Relaxed structures from a DFT study of Cu on Bi's site in SrBi2Ta2O9 (Cmc21)

They can include metastable forms and reference structures, such as a clean host or a free molecule. Learned potentials proposed many of the starting structures, and made any amorphous part.

A periodic cell (Bi15CuO72Sr8Ta16), relaxed in HSE06 with forces of up to 0.13 eV/Å left:
112
Lattice="0 0 -11.1166 0 11.1055 -5.5583 12.5713 -2.7764 0" pbc="T T T"
O 10.438 8.401 -15.537
O 1.659 8.375 -15.434
O 6.26 8.456 -15.117
O 12.548 3.93 -14.139
O 8.635 4.554 -14.113
O 3.893 7.337 -14.123
Ta 10.473 4.191 -14.017
Ta 2.05 6.957 -14.025
Sr 12.558 6.969 -14.004
Bi 7.521 6.713 -13.486
Bi 4.972 9.502 -13.446
Bi 4.976 3.921 -13.341
O 10.499 2.719 -12.749
O 2.015 5.514 -12.738
O 1.646 8.291 -12.653
O 10.458 8.256 -12.747
O 1.702 2.747 -12.64
O 10.875 5.511 -12.639
O 6.325 2.613 -12.309
O 6.299 5.391 -12.331
O 6.208 8.143 -12.342
O 8.658 1.031 -11.374
O 3.918 3.971 -11.4
O 3.884 9.351 -11.396
O 12.568 1.622 -11.28
O 8.633 6.563 -11.345
O 12.538 7.186 -11.294
Sr 0.002 1.406 -11.204
Ta 10.477 1.391 -11.236
Ta 2.088 4.175 -11.222
Sr 12.555 4.15 -11.223
Ta 10.47 6.937 -11.231
Ta 2.042 9.715 -11.242
Cu 6.178 1.429 -10.928
Bi 7.581 4.363 -10.692
Bi 5.025 7.082 -10.701
Bi 7.591 -1.301 -10.649
O 10.454 2.859 -9.963
O 10.446 8.412 -9.965
O 2.086 0.053 -9.922
O 10.853 0.058 -9.861
O 2.092 5.635 -9.938
O 10.86 5.603 -9.858
O 1.655 8.371 -9.873
O 1.745 2.821 -9.847
O 6.386 2.742 -9.67
O 6.354 0.157 -9.648
O 6.29 5.643 -9.586
O 6.212 8.444 -9.573
O 12.516 -1.619 -8.563
O 8.627 -1.06 -8.616
Ta 10.503 -1.378 -8.456
Sr 12.55 1.399 -8.451
O 12.548 3.922 -8.533
Ta 10.474 4.183 -8.451
O 8.632 4.56 -8.547
O 3.885 7.44 -8.507
Ta 2.118 1.415 -8.447
Ta 2.043 6.979 -8.442
Sr 12.548 6.969 -8.443
O 3.9 1.773 -8.25
Bi 4.979 3.762 -7.985
Bi 7.567 1.163 -7.914
Bi 7.5 6.696 -7.893
Bi 4.938 9.454 -7.878
O 2 -0.06 -7.169
O 10.445 2.706 -7.188
O 2.075 5.507 -7.18
O 10.459 8.265 -7.202
O 10.842 -0.045 -7.082
O 1.587 2.745 -7.092
O 10.875 5.509 -7.081
O 1.62 8.301 -7.087
O 6.321 -0.19 -6.81
O 6.303 2.615 -6.801
O 6.249 5.415 -6.762
O 6.254 8.236 -6.761
O 3.887 3.731 -5.891
O 8.634 0.988 -5.762
O 12.548 1.651 -5.752
O 8.631 6.577 -5.803
O 12.552 7.214 -5.751
O 3.869 9.28 -5.839
Sr 12.554 -1.396 -5.667
Ta 10.466 1.385 -5.669
Ta 2.056 4.145 -5.699
Sr 12.549 4.161 -5.658
Ta 10.47 6.941 -5.682
Ta 2.052 9.731 -5.667
Bi 7.507 -1.257 -5.134
Bi 5.012 1.572 -5.122
Bi 7.483 4.346 -5.149
Bi 5.015 7.096 -5.131
O 2.073 0.052 -4.388
O 10.432 2.849 -4.404
O 2.106 5.599 -4.4
O 10.88 0.055 -4.3
O 1.673 2.819 -4.316
O 10.861 5.611 -4.309
O 6.308 0.106 -3.991
O 6.285 2.86 -4.008
O 6.285 5.688 -3.996
O 3.905 1.762 -3.055
O 12.556 -1.617 -2.976
O 8.633 -0.964 -2.994
Ta 10.485 -1.363 -2.894
Ta 2.07 1.408 -2.894
Sr -0.001 4.188 -2.878
Bi 7.594 1.175 -2.498
O 2.073 -0.056 -1.619
O 10.885 -0.042 -1.524
O 6.284 0.08 -1.097

A periodic cell (Bi15CuO72Sr8Ta16, charge -1, net moment 1 μB), relaxed in HSE06 with forces of up to 0.15 eV/Å left:
112
Lattice="0 0 -11.1166 0 11.1055 -5.5583 12.5713 -2.7764 0" pbc="T T T"
O 10.466 8.396 -15.531
O 1.666 8.371 -15.431
O 6.256 8.441 -15.121
O 12.549 3.928 -14.123
O 8.645 4.555 -14.121
O 3.9 7.309 -14.137
Ta 10.478 4.186 -14.018
Ta 2.064 6.955 -14.026
Sr 0 9.747 -14.001
Bi 7.528 6.724 -13.486
Bi 5.027 9.541 -13.489
Bi 4.994 3.943 -13.367
O 10.483 2.714 -12.743
O 2.015 5.515 -12.73
O 1.664 8.291 -12.651
O 10.486 8.254 -12.745
O 1.701 2.748 -12.637
O 10.882 5.505 -12.637
O 6.295 2.628 -12.356
O 6.237 8.176 -12.355
O 6.302 5.414 -12.34
O 3.925 3.968 -11.392
O 3.898 9.351 -11.373
O 8.64 1.028 -11.333
O 12.558 1.614 -11.286
O 8.65 6.579 -11.348
O 12.556 7.181 -11.304
Sr 0.006 1.401 -11.206
Ta 10.473 1.387 -11.234
Ta 2.098 4.168 -11.229
Sr -0.001 6.92 -11.223
Ta 10.486 6.933 -11.232
Ta 2.066 9.711 -11.243
Cu 6.038 1.441 -10.883
Bi 7.575 4.359 -10.677
Bi 5.029 7.131 -10.701
Bi 7.571 -1.259 -10.645
O 10.454 2.854 -9.961
O 10.477 8.401 -9.962
O 2.098 0.047 -9.919
O 10.859 0.054 -9.858
O 1.745 2.816 -9.851
O 2.066 5.617 -9.934
O 10.884 5.598 -9.862
O 1.665 8.363 -9.871
O 6.337 0.094 -9.553
O 6.4 2.845 -9.557
O 6.301 5.675 -9.587
O 6.231 8.471 -9.562
O 12.539 -1.616 -8.556
O 8.648 -1.068 -8.59
O 8.657 4.589 -8.567
Ta 10.511 -1.381 -8.453
Ta 2.135 1.413 -8.451
O 12.548 3.914 -8.525
O 3.9 7.362 -8.548
Sr 12.567 1.396 -8.445
Ta 10.494 4.179 -8.449
Ta 2.075 6.968 -8.445
Sr 12.567 6.966 -8.443
O 3.919 1.784 -8.298
Bi 5.04 3.796 -8.066
Bi 7.544 1.167 -7.944
Bi 7.516 6.722 -7.902
Bi 5.015 9.548 -7.862
O 2.031 -0.055 -7.163
O 10.437 2.706 -7.184
O 2.083 5.502 -7.166
O 10.468 8.259 -7.197
O 10.859 -0.048 -7.078
O 1.616 2.744 -7.086
O 10.892 5.506 -7.076
O 1.65 8.296 -7.087
O 6.311 -0.163 -6.789
O 6.289 2.619 -6.796
O 6.287 5.4 -6.792
O 6.255 8.212 -6.764
O 12.544 1.645 -5.754
O 3.891 3.726 -5.795
O 8.65 6.576 -5.804
O 12.568 7.21 -5.756
O 3.893 9.298 -5.81
Sr 12.567 -1.402 -5.667
O 8.646 0.976 -5.742
Ta 10.475 1.381 -5.668
Ta 2.077 4.14 -5.692
Sr 12.567 4.15 -5.658
Ta 10.484 6.938 -5.681
Ta 2.074 9.728 -5.67
Bi 5.005 1.603 -5.161
Bi 7.493 4.34 -5.171
Bi 7.525 -1.214 -5.131
Bi 5.022 7.096 -5.149
O 2.071 0.047 -4.38
O 10.446 2.844 -4.4
O 2.085 5.597 -4.391
O 10.893 0.046 -4.297
O 1.656 2.812 -4.308
O 10.877 5.606 -4.307
O 6.299 0.125 -3.992
O 6.278 2.878 -4.028
O 6.302 5.689 -4.02
O 3.904 1.768 -3.051
O 12.565 -1.624 -2.956
O 8.646 -0.999 -3.017
Ta 10.486 -1.369 -2.896
Ta 2.077 1.408 -2.896
Sr -0.001 4.187 -2.878
Bi 7.541 1.206 -2.454
O 2.092 -0.054 -1.611
O 10.87 -0.046 -1.517
O 6.302 -0.043 -1.169

A periodic cell (Bi15CuO72Sr8Ta16, charge -2), relaxed in HSE06 with forces of up to 0.12 eV/Å left:
112
Lattice="0 0 -11.1166 0 11.1055 -5.5583 12.5713 -2.7764 0" pbc="T T T"
O 10.481 8.395 -15.526
O 1.659 8.37 -15.425
O 6.235 8.437 -15.149
O 12.54 3.927 -14.109
O 8.645 4.55 -14.121
O 3.895 7.281 -14.144
Ta 10.476 4.181 -14.018
Ta 2.068 6.955 -14.024
Sr 0.003 9.753 -13.998
Bi 5.068 9.588 -13.561
Bi 7.523 6.729 -13.493
Bi 4.996 3.938 -13.389
O 10.466 2.708 -12.739
O 2.001 5.514 -12.725
O 10.492 8.254 -12.745
O 1.702 2.748 -12.63
O 10.882 5.501 -12.637
O 1.671 8.29 -12.647
O 6.242 2.614 -12.352
O 6.299 5.424 -12.351
O 6.25 8.204 -12.39
O 3.926 3.996 -11.375
O 8.658 6.586 -11.35
O 8.638 0.995 -11.319
O 12.541 1.609 -11.291
O 12.564 7.178 -11.319
O 3.901 9.346 -11.337
Sr 0.009 1.394 -11.2
Ta 10.475 1.382 -11.231
Ta 2.102 4.165 -11.23
Sr 0.002 6.918 -11.227
Ta 10.49 6.928 -11.235
Ta 2.08 9.708 -11.241
Cu 5.678 1.501 -10.777
Bi 7.538 -1.2 -10.687
Bi 7.546 4.334 -10.653
Bi 5.041 7.156 -10.743
O 10.442 2.849 -9.959
O 10.512 8.389 -9.962
O 2.107 0.043 -9.914
O 10.867 0.051 -9.855
O 1.746 2.813 -9.85
O 2.028 5.608 -9.935
O 10.905 5.593 -9.867
O 1.658 8.36 -9.866
O 6.304 5.71 -9.597
O 6.241 8.489 -9.582
O 6.284 0.053 -9.514
O 6.464 2.96 -9.369
O 8.658 -1.051 -8.571
O 8.682 4.627 -8.581
O 3.901 7.301 -8.591
O 12.552 -1.613 -8.545
Ta 10.496 -1.379 -8.451
O 12.545 3.905 -8.521
Ta 2.08 6.96 -8.451
Ta 2.147 1.413 -8.449
Sr 0.002 4.163 -8.439
Ta 10.504 4.181 -8.45
Sr 0.002 9.744 -8.443
O 3.925 1.79 -8.289
Bi 7.48 1.219 -8.002
Bi 5.053 3.875 -8.027
Bi 7.527 6.735 -7.918
Bi 5.041 9.537 -7.923
O 2.046 -0.056 -7.158
O 10.431 2.71 -7.182
O 2.082 5.5 -7.162
O 10.473 8.257 -7.195
O 10.869 -0.047 -7.072
O 1.629 2.745 -7.077
O 10.906 5.505 -7.075
O 1.662 8.291 -7.089
O 6.278 -0.12 -6.794
O 6.317 5.379 -6.807
O 6.215 8.144 -6.796
O 6.265 2.628 -6.744
O 12.542 1.651 -5.76
O 8.659 6.572 -5.813
O 3.896 9.282 -5.791
O 0.002 9.982 -5.755
Sr 12.57 -1.409 -5.674
O 8.65 0.979 -5.723
Ta 10.471 1.377 -5.672
O 3.887 3.756 -5.741
Ta 2.074 4.141 -5.683
Sr -0.001 6.926 -5.655
Ta 10.488 6.939 -5.682
Ta 2.091 9.724 -5.669
Bi 7.535 -1.157 -5.154
Bi 5.003 1.597 -5.173
Bi 7.497 4.314 -5.163
Bi 5.013 7.091 -5.165
O 2.065 0.047 -4.374
O 10.455 2.844 -4.398
O 2.053 5.6 -4.386
O 10.91 0.044 -4.299
O 1.644 2.811 -4.301
O 10.877 5.605 -4.305
O 6.291 0.149 -4.014
O 6.258 2.894 -4.025
O 6.315 5.691 -4.039
O 8.667 -1.032 -3.072
O 3.898 1.771 -3.038
Ta 10.49 -1.373 -2.903
O 0.002 1.149 -2.946
Ta 2.079 1.403 -2.893
Sr 12.567 1.41 -2.877
Bi 7.496 1.229 -2.37
O 2.094 -0.056 -1.602
O 10.867 -0.051 -1.518
O 6.386 -0.232 -1.295

A periodic cell (Bi15CuO72Sr8Ta16, charge +4, net moment 2 μB), relaxed in HSE06 with forces of up to 0.42 eV/Å left:
112
Lattice="0 0 -11.1166 0 11.1055 -5.5583 12.5713 -2.7764 0" pbc="T T T"
O 10.499 8.406 -15.476
O 1.681 8.392 -15.433
O 6.312 8.352 -15.055
O 8.649 4.52 -14.177
O 12.532 3.992 -14.14
O 3.909 7.307 -14.11
Ta 10.516 4.184 -14
Sr 12.532 6.927 -14.026
Ta 2.051 6.999 -14.003
Bi 7.485 6.792 -13.55
Bi 4.972 9.472 -13.436
Bi 5.096 3.802 -13.32
O 10.523 2.729 -12.715
O 1.923 5.566 -12.726
O 10.46 8.284 -12.723
O 1.668 8.35 -12.66
O 1.705 2.768 -12.645
O 10.861 5.529 -12.642
O 6.375 5.343 -12.382
O 6.238 8.136 -12.306
O 6.205 2.431 -12.224
O 3.922 4.087 -11.584
O 8.67 1.016 -11.366
O 3.933 9.31 -11.35
Sr 12.552 -1.369 -11.264
O 0.001 10.02 -11.33
Ta 10.471 1.389 -11.209
Ta 2.047 4.208 -11.239
O 0.036 4.378 -11.227
O 8.666 6.478 -11.226
Sr 0.015 6.939 -11.226
Ta 10.553 6.967 -11.223
Ta 2.109 9.735 -11.229
Cu 5.82 1.096 -11.011
Bi 7.561 -1.425 -10.728
Bi 7.754 4.616 -10.719
Bi 4.999 7.07 -10.674
O 2.071 0.07 -9.955
O 1.852 2.827 -9.855
O 10.484 2.853 -9.942
O 2.15 5.646 -9.943
O 10.943 5.612 -9.874
O 1.699 8.405 -9.875
O 10.47 8.408 -9.934
O 10.874 0.02 -9.845
O 4.786 2.115 -9.809
O 6.251 -0.06 -9.728
O 6.314 5.625 -9.556
O 6.234 8.422 -9.539
O 4.222 1.406 -8.897
O 8.68 4.63 -8.585
O 8.574 -1.037 -8.496
O 0.065 1.168 -8.482
Ta 1.912 1.379 -8.476
Sr 0.004 4.212 -8.459
Ta 10.519 4.214 -8.454
O 0.027 6.719 -8.54
O 3.937 7.403 -8.501
Ta 10.385 -1.349 -8.445
Ta 2.056 6.988 -8.445
Sr 0.008 9.764 -8.434
Bi 7.564 6.788 -7.872
Bi 4.911 9.403 -7.889
Bi 7.546 1.145 -7.788
Bi 4.948 4.181 -7.657
O 2.231 -0.02 -7.195
O 10.509 2.75 -7.181
O 2.118 5.524 -7.18
O 10.481 8.319 -7.163
O 10.889 -0.037 -7.108
O 1.86 2.75 -7.117
O 10.895 5.549 -7.088
O 1.662 8.32 -7.094
O 6.18 2.64 -6.885
O 6.276 -0.176 -6.757
O 6.251 5.524 -6.732
O 6.288 8.266 -6.718
O 8.636 1.062 -5.899
O 3.966 3.959 -5.756
O 0.017 4.388 -5.81
O 8.64 6.588 -5.796
O 12.563 7.213 -5.751
O 3.902 9.288 -5.814
Ta 10.501 1.403 -5.698
Ta 2.055 4.202 -5.654
Sr 12.561 4.183 -5.667
Ta 10.507 6.951 -5.674
Ta 2.076 9.724 -5.677
Sr 12.569 -1.344 -5.635
Bi 7.472 -1.285 -5.105
Bi 4.98 7.09 -5.07
Bi 5.029 1.554 -5.036
Bi 7.62 4.395 -5.037
O 2.142 0.101 -4.403
O 10.484 2.819 -4.398
O 2.052 5.638 -4.384
O 10.853 0.058 -4.328
O 1.702 2.845 -4.33
O 10.843 5.608 -4.322
O 6.336 0.153 -3.977
O 6.305 5.684 -3.975
O 6.295 2.922 -3.941
O 0.021 1.195 -2.981
O 3.928 1.907 -3.021
Ta 10.485 -1.339 -2.889
O 8.631 -0.956 -2.948
Ta 2.058 1.429 -2.881
Sr 12.562 1.438 -2.882
Bi 7.682 1.135 -2.391
O 2.108 -0.037 -1.632
O 10.903 -0.004 -1.537
O 6.389 -0.094 -1.141

A periodic cell (Bi15CuO72Sr8Ta16, charge +3, net moment 1 μB), relaxed in DD-RSH-CAM with forces of up to 0.25 eV/Å left:
112
Lattice="0 0 -11.1166 0 11.1055 -5.5583 12.5713 -2.7764 0" pbc="T T T"
O 1.695 8.372 -15.457
O 10.577 8.396 -15.484
O 6.321 8.38 -15.124
O 8.656 4.439 -14.162
O 3.899 7.262 -14.153
O 12.54 4.002 -14.147
Ta 10.529 4.178 -14.009
Sr 12.539 6.931 -14.046
Ta 2.049 6.979 -14.017
Bi 7.468 6.838 -13.531
Bi 4.976 9.521 -13.295
Bi 5.03 3.961 -13.246
O 10.549 2.745 -12.718
O 1.758 2.779 -12.67
O 10.853 5.532 -12.666
O 1.928 5.562 -12.724
O 1.685 8.338 -12.684
O 10.496 8.289 -12.719
O 6.185 2.5 -12.269
O 6.405 5.404 -12.339
O 6.202 8.119 -12.336
O 8.659 1.077 -11.375
O 3.909 4.132 -11.433
O 3.912 9.395 -11.393
O 0.009 9.976 -11.375
Sr 12.555 -1.367 -11.283
O 12.568 1.57 -11.277
Ta 10.486 1.394 -11.217
Ta 2.072 4.199 -11.233
O 8.688 6.506 -11.222
Sr 0.016 6.914 -11.24
Ta 10.57 6.965 -11.244
Ta 2.06 9.732 -11.24
Cu 5.71 1.145 -11.005
Bi 7.585 -1.51 -10.809
Bi 7.778 4.646 -10.742
Bi 5.021 7.022 -10.591
O 1.99 0.046 -9.945
O 10.856 0.02 -9.869
O 1.788 2.808 -9.876
O 10.52 2.842 -9.937
O 2.031 5.627 -9.929
O 10.954 5.605 -9.903
O 1.713 8.386 -9.902
O 10.55 8.384 -9.946
O 4.651 2.14 -9.67
O 6.322 -0.055 -9.612
O 6.333 5.608 -9.569
O 6.238 8.411 -9.535
O 4.09 1.333 -8.836
O 8.71 4.649 -8.61
Ta 10.402 -1.355 -8.463
O 8.606 -1.126 -8.546
O 0.042 1.192 -8.478
Ta 1.89 1.386 -8.48
Sr 12.57 1.456 -8.484
Ta 10.539 4.223 -8.467
O 0.013 6.772 -8.539
Ta 2.057 6.985 -8.456
O 3.926 7.314 -8.536
Sr 0.018 9.774 -8.445
Bi 7.612 6.765 -7.813
Bi 4.973 9.482 -7.83
Bi 7.532 1.143 -7.711
Bi 5.004 4.19 -7.677
O 2.144 -0.008 -7.188
O 10.559 2.776 -7.183
O 2.033 5.547 -7.167
O 10.58 8.341 -7.167
O 10.862 -0.023 -7.128
O 1.839 2.768 -7.134
O 10.877 5.567 -7.103
O 1.693 8.334 -7.115
O 6.259 2.684 -6.951
O 6.278 -0.164 -6.708
O 6.283 5.527 -6.733
O 6.311 8.27 -6.715
O 8.647 1.146 -5.929
O 3.957 4.021 -5.812
O 0.001 4.351 -5.808
O 8.664 6.772 -5.842
O 12.57 7.169 -5.766
O 3.906 9.379 -5.824
Ta 10.541 1.411 -5.71
Ta 2.073 4.195 -5.677
Sr 12.57 4.176 -5.688
Ta 10.537 6.959 -5.681
Ta 2.065 9.724 -5.681
Sr 12.569 -1.348 -5.649
Bi 7.516 -1.306 -4.963
Bi 7.591 4.288 -4.955
Bi 5.002 7.066 -5.027
Bi 5.058 1.506 -4.947
O 2.031 0.057 -4.399
O 10.822 0.053 -4.355
O 1.749 2.832 -4.354
O 10.525 2.815 -4.402
O 2.005 5.611 -4.387
O 10.822 5.6 -4.339
O 6.359 2.847 -3.999
O 6.344 5.709 -3.964
O 6.317 0.098 -3.926
O 3.93 1.675 -3.069
O 8.649 -1.088 -3.007
O 0.018 1.252 -3.007
Ta 10.514 -1.344 -2.9
Ta 2.071 1.419 -2.895
Sr 0.011 4.203 -2.882
Bi 7.59 1.228 -2.276
O 2.032 -0.018 -1.616
O 10.859 0.004 -1.562
O 6.37 -0.157 -1.149

A periodic cell (Bi15CuO72Sr8Ta16, charge +2), relaxed in DD-RSH-CAM with forces of up to 0.17 eV/Å left:
112
Lattice="0 0 -11.1166 0 11.1055 -5.5583 12.5713 -2.7764 0" pbc="T T T"
O 1.655 8.368 -15.459
O 10.564 8.395 -15.497
O 6.291 8.373 -15.051
O 12.537 3.975 -14.16
O 8.668 4.483 -14.178
O 3.883 7.268 -14.157
Ta 10.532 4.187 -14.019
Ta 2.04 6.982 -14.028
Sr 12.556 6.97 -14.046
Bi 7.476 6.805 -13.548
Bi 5.013 9.527 -13.388
Bi 4.991 3.938 -13.218
O 10.536 2.746 -12.726
O 1.781 2.784 -12.672
O 10.87 5.532 -12.675
O 1.916 5.57 -12.734
O 1.671 8.343 -12.688
O 10.51 8.298 -12.735
O 6.414 5.368 -12.368
O 6.199 8.096 -12.337
O 6.049 2.445 -12.163
O 8.685 1.032 -11.352
O 3.907 4.236 -11.415
O 12.563 7.21 -11.362
O 3.91 9.366 -11.359
Sr 0.02 1.41 -11.257
O 0.008 4.37 -11.284
O 8.698 6.477 -11.26
Ta 2.09 9.722 -11.251
Ta 10.503 1.4 -11.229
Ta 2.071 4.208 -11.235
Sr 0.015 6.927 -11.246
Ta 10.58 6.97 -11.241
Cu 5.673 1.104 -10.891
Bi 7.769 4.648 -10.725
Bi 5.034 7.072 -10.658
Bi 7.54 -1.35 -10.641
O 2.023 0.029 -9.958
O 10.515 2.85 -9.95
O 10.896 0.031 -9.879
O 1.805 2.822 -9.892
O 2.022 5.639 -9.925
O 10.95 5.606 -9.902
O 1.682 8.386 -9.905
O 10.512 8.395 -9.95
O 4.786 2.153 -9.728
O 6.232 -0.023 -9.617
O 6.353 5.668 -9.598
O 6.213 8.445 -9.55
O 4.07 1.531 -8.716
O 8.656 -1.062 -8.587
O 8.709 4.641 -8.611
Ta 10.479 -1.352 -8.477
O 0.089 1.199 -8.535
Ta 2.039 1.388 -8.503
Sr 0.025 4.195 -8.481
Ta 10.533 4.21 -8.465
O 0.004 6.741 -8.532
Ta 2.033 6.987 -8.459
O 3.899 7.413 -8.512
Sr 0.007 9.78 -8.457
Bi 7.549 1.14 -7.766
Bi 7.56 6.763 -7.79
Bi 4.899 9.379 -7.844
Bi 5.006 4.058 -7.7
O 2.147 -0.011 -7.184
O 10.528 2.761 -7.183
O 2.069 5.548 -7.175
O 10.534 8.325 -7.182
O 10.902 -0.026 -7.131
O 1.816 2.763 -7.142
O 10.895 5.554 -7.109
O 1.636 8.329 -7.123
O 6.285 2.647 -6.863
O 6.343 -0.217 -6.744
O 6.268 5.465 -6.749
O 6.253 8.234 -6.718
O 8.672 1.06 -5.898
O 3.952 3.944 -5.832
O 0.022 4.373 -5.819
O 8.67 6.661 -5.831
O 12.564 7.192 -5.78
O 3.862 9.276 -5.836
Sr 0.029 1.419 -5.686
Ta 10.527 1.395 -5.706
Ta 2.062 4.184 -5.687
Sr 12.556 4.167 -5.687
Ta 10.522 6.953 -5.692
Ta 2.042 9.715 -5.689
Bi 7.522 -1.265 -4.973
Bi 5.065 1.526 -4.963
Bi 7.576 4.286 -4.98
Bi 5.006 7.068 -5.046
O 10.873 0.047 -4.354
O 2.031 0.054 -4.403
O 1.726 2.829 -4.354
O 10.517 2.809 -4.41
O 2.031 5.605 -4.395
O 10.854 5.605 -4.343
O 6.346 2.854 -3.96
O 6.353 5.706 -3.984
O 6.342 0.128 -3.919
O 3.919 1.699 -3.088
O 8.662 -0.98 -2.985
O 0.017 1.23 -2.991
Ta 10.513 -1.335 -2.894
Ta 2.072 1.411 -2.904
Sr 0.018 4.199 -2.888
Bi 7.532 1.22 -2.246
O 2.058 -0.03 -1.625
O 10.899 0 -1.555
O 6.301 -0.053 -1.034

A periodic cell (Bi15CuO72Sr8Ta16, charge +1, net moment 1 μB), relaxed in DD-RSH-CAM:
112
Lattice="0 0 -11.1166 0 11.1055 -5.5583 12.5713 -2.7764 0" pbc="T T T"
O 1.652 8.374 -15.456
O 10.442 8.37 -15.502
O 6.231 8.399 -15.089
O 12.544 3.955 -14.161
O 8.669 4.584 -14.152
O 3.859 7.324 -14.161
Ta 10.489 4.199 -14.029
Ta 2.02 6.971 -14.028
Sr 12.565 6.982 -14.024
Bi 7.47 6.738 -13.524
Bi 4.979 9.493 -13.444
Bi 5.069 3.767 -13.315
O 1.64 2.765 -12.67
O 10.533 2.752 -12.721
O 10.892 5.536 -12.669
O 1.952 5.55 -12.729
O 1.646 8.322 -12.676
O 10.507 8.296 -12.715
O 6.308 2.488 -12.363
O 6.334 5.322 -12.425
O 6.178 8.117 -12.345
O 3.896 3.933 -11.558
O 8.657 1.041 -11.364
O 3.87 9.381 -11.407
O 0.017 4.385 -11.275
O 8.664 6.506 -11.338
O 12.536 7.18 -11.281
Sr 12.563 -1.378 -11.218
Ta 10.475 1.391 -11.238
Ta 2.017 4.188 -11.25
Sr 12.56 4.164 -11.242
Ta 10.52 6.942 -11.242
Ta 2.047 9.728 -11.246
Cu 6.079 1.314 -10.892
Bi 7.706 4.56 -10.717
Bi 7.578 -1.348 -10.55
Bi 4.993 7.136 -10.637
O 2.063 0.041 -9.911
O 10.855 0.041 -9.895
O 1.772 2.82 -9.887
O 10.497 2.826 -9.947
O 2.098 5.603 -9.946
O 10.884 5.588 -9.897
O 1.671 8.367 -9.899
O 10.463 8.378 -9.939
O 6.342 2.807 -9.593
O 6.37 5.756 -9.65
O 6.172 8.521 -9.569
O 6.36 0.018 -9.545
O 12.525 -1.594 -8.592
O 12.559 3.948 -8.575
O 8.687 4.604 -8.619
Ta 10.534 -1.366 -8.453
O 8.662 -1.012 -8.546
Ta 2.105 1.427 -8.451
Sr 12.554 1.418 -8.475
Ta 10.513 4.192 -8.46
Ta 2.048 6.987 -8.455
Sr 12.563 6.968 -8.46
O 3.879 7.382 -8.543
O 3.874 1.787 -8.242
Bi 7.524 1.078 -7.836
Bi 4.927 3.774 -7.802
Bi 7.492 6.707 -7.847
Bi 4.98 9.499 -7.776
O 10.498 2.751 -7.168
O 2.018 5.533 -7.175
O 10.492 8.298 -7.167
O 1.958 -0.025 -7.15
O 10.892 -0.015 -7.111
O 1.575 2.77 -7.117
O 10.899 5.534 -7.111
O 1.64 8.323 -7.112
O 6.31 -0.239 -6.755
O 6.308 5.343 -6.772
O 6.217 2.536 -6.71
O 6.193 8.138 -6.746
O 8.66 0.988 -5.874
O 3.846 3.783 -5.915
O 8.662 6.51 -5.807
O 3.861 9.308 -5.818
Sr 12.56 -1.395 -5.686
Ta 10.481 1.388 -5.688
O 12.544 1.646 -5.746
Ta 1.996 4.165 -5.698
Sr 12.555 4.172 -5.682
Ta 10.496 6.939 -5.682
O 12.549 7.203 -5.747
Ta 2.039 9.739 -5.665
Bi 7.488 -1.266 -5.095
Bi 4.994 1.524 -5.073
Bi 7.527 4.408 -5.132
Bi 4.964 7.089 -5.087
O 2.071 0.053 -4.369
O 10.45 2.812 -4.382
O 2.06 5.593 -4.394
O 10.858 0.038 -4.335
O 1.663 2.814 -4.341
O 10.879 5.593 -4.338
O 6.368 0.204 -4.03
O 6.12 3.017 -4.005
O 6.328 5.742 -4.039
O 12.551 -1.603 -2.998
O 8.652 -0.997 -2.995
O 3.873 1.844 -2.995
Ta 10.499 -1.371 -2.903
Ta 2.03 1.423 -2.892
Sr 12.539 1.43 -2.911
Bi 7.659 1.064 -2.366
O 2.036 -0.019 -1.601
O 10.878 -0.009 -1.554
O 6.389 -0.15 -1.16
